First-principles data

Formula	Space group	Case	Functional	Mean atomic volume [A^3/atom]	measured
β-NiAl	-	+1.5% isotropic strain within the (111) plane	PBEsol	12.0	unstrained NiAl (Pm-3m): volume 11.96 Å³/atom (diffraction)
ScIn4GaN6	P3m1, trigonal	+1.5% isotropic strain within the (0001) plane	SevenNet-0 (machine-learned potential)	15.3	-
Ti6PtPd	P4/mmm	-	SevenNet-0 (machine-learned potential)	16.3	-
PbVOF4	Fdd2, orthorhombic	-	PBE+U	15.1	-
HfTi3O8	P2	+2% uniaxial strain along [001]	PBEsol	10.7	-
Ir2GaSn	P-6m2, hexagonal	-	PET-OMAD-S (machine-learned potential)	17.7	-
Co15Al4	P4/mmm, tetragonal	-	EAM (force field)	10.5	-
YSc2InN4	R3m	-	PET-MAD-S 1.6 (machine-learned potential)	12.4	-
FeCoB	Amm2, orthorhombic	[100] axis strained uniaxially by +3%	PET-OMat-S (machine-learned potential)	9.0	-
Na2S	Fm-3m, cubic	under an applied pressure of 4 GPa	PET-MAD-S 1.6 (machine-learned potential)	20.6	Na2S (Fm-3m) at ambient pressure: volume 23.39 Å³/atom (diffraction)
B2NP	P3m1, trigonal	-	r²SCAN	8.8	-
LiInHf2O6	R3, rhombohedral	[0001] axis strained uniaxially by -1%	WC	12.1	-
Na4AuCuP2	C2/m	+3% biaxial strain in the (100) plane	SevenNet-0 (machine-learned potential)	21.7	-
Cu6AlGa	Pmm2	-	PBEsol	12.0	-
ordered Ga0.5Al0.5P	P-4m2, tetragonal	[100] axis strained uniaxially by +1.5%	GFN1-xTB (tight binding)	22.1	-
BaTiO3	Amm2, orthorhombic	-	PBEsol	12.8	volume 12.87 Å³/atom (diffraction)